Within DFT (r2SCAN), Pd2CuIn in P4/mmm (+2% biaxial strain in the (110) plane) is found to have a lattice constant a of 4.069 Å, a lattice constant c of 3.769 Å, a density of 10.42 g/cm³, a mean distance to the nearest neighbour of 2.773 Å, a shortest distance from Pd to its first shell of neighbours of 2.773 Å and a longest distance from Pd to its first shell of neighbours of 2.930 Å.
Within DFT-PBEsol, Co3 Fe3 Mn2 in R-3m (remark: doubtful) is found to have a lattice constant a of 2.427 Å, a lattice constant c of 47.85 Å, a density of 9.267 g/cm³ and a mean distance to the nearest neighbour of 2.415 Å.
Mg2 S4 Si1 in P-3m1 was studied in DFT (r2SCAN), where its lattice constant a equals 7.354 Å, its lattice constant c equals 5.943 Å, its density equals 2.445 g/cm³ and its mean distance to the nearest neighbour equals 2.261 Å.
MoCo2NiSi5 in Cm (+0.5% uniaxial strain along [001]) was studied in DFT (r2SCAN), where its lattice constant a equals 12.73 Å, its lattice constant b equals 3.796 Å, its lattice constant c equals 5.442 Å, its density equals 5.767 g/cm³, its mean distance to the nearest neighbour equals 2.316 Å and its shortest distance from Ni to its first shell of neighbours equals 2.307 Å.
ordered In0.125Ga0.875Se0.625S0.375 in P3m1 was studied in HSE06+D3, where its lattice constant a equals 3.728 Å, its lattice constant c equals 32.43 Å, its density equals 4.654 g/cm³, its mean distance to the nearest neighbour equals 2.433 Å, its shortest distance from S to its first shell of neighbours equals 2.373 Å and its longest distance from S to its first shell of neighbours equals 2.483 Å.
Within DFT (r2SCAN), tetragonal zinc phosphide (external pressure of 15 GPa) is found to have a lattice constant a of 7.669 Å, a lattice constant c of 10.74 Å, a density of 5.429 g/cm³, a mean distance to the nearest neighbour of 2.263 Å, a shortest distance from Zn to its first shell of neighbours of 2.254 Å and a longest distance from Zn to its first shell of neighbours of 2.443 Å. In the lab, Zn3P2 (tetragonal, P42/nmc) at ambient pressure shows a density of 4.55 g/cm³ (286 K). In the lab, Zn3P2 (tetragonal, Zn3P2 type (D5_9), P42/nmc) at ambient pressure shows a = 8.113, c = 11.47 Å (single crystal, single-crystal X-ray diffraction).
Ba1 Cr1 Li2 O4 in I-42m (magnetic configuration: parallel) was studied in DFT-PBEsol, where its lattice constant a equals 5.373 Å, its lattice constant c equals 7.046 Å, its density equals 4.362 g/cm³ and its mean distance to the nearest neighbour equals 1.955 Å.
Within HSE06+D3, Br1 C1 N1 in Pmmn (external pressure of 1.5 GPa) is found to have a lattice constant a of 3.817 Å, a lattice constant b of 5.649 Å, a lattice constant c of 5.670 Å, a density of 2.878 g/cm³, a mean distance to the nearest neighbour of 1.362 Å and a mean distance from the Br site to its first shell of neighbours of 1.772 Å.
Within hybrid DFT (HSE06), Al2 As2 Ga3 N3 in C2 (ε_biax = +1.5% in the (001) plane) is found to have a lattice constant a of 10.95 Å, a lattice constant b of 4.981 Å, a lattice constant c of 7.678 Å, a density of 5.066 g/cm³, a mean distance to the nearest neighbour of 2.056 Å and a shortest distance from Ga to its first shell of neighbours of 2.016 Å.
Within HSE06+D3, stannic bromide in C2/c (external pressure of 8 GPa) is found to have a lattice constant a of 11.52 Å, a lattice constant b of 5.040 Å, a lattice constant c of 10.07 Å, a density of 5.553 g/cm³, a mean distance to the nearest neighbour of 2.418 Å and a mean distance from the Sn site to its 4 nearest neighbours of 2.418 Å. In the lab, SnBr4 (P21/c) at ambient pressure shows a density of 3.7 g/cm³ (298 K).
Within HSE06+D3, C30H18 in C2/c is found to have a lattice constant a of 22.53 Å, a lattice constant b of 5.326 Å, a lattice constant c of 16.75 Å, a density of 1.267 g/cm³, a mean distance to the nearest neighbour of 1.148 Å and a β of the conventional cell of 99.12 °. In the lab, it shows a = 22.866, b = 5.357, c = 16.93 Å (296 K, X-ray diffraction, on the paper's own axes).
Ta2 Te3 in C2/m (ε_biax = -1% in the (001) plane) was studied in r2SCAN+D3(BJ), where its lattice constant a equals 14.45 Å, its lattice constant b equals 3.481 Å, its lattice constant c equals 12.21 Å, its density equals 9.572 g/cm³, its mean distance to the nearest neighbour equals 2.796 Å and its shortest distance from Te to its first shell of neighbours equals 2.775 Å. As measured, Ta2 Te3 (C2/m) has b = 3.5, c = 12.237 Å (powder, Guinier X-ray diffraction, on the paper's own axes).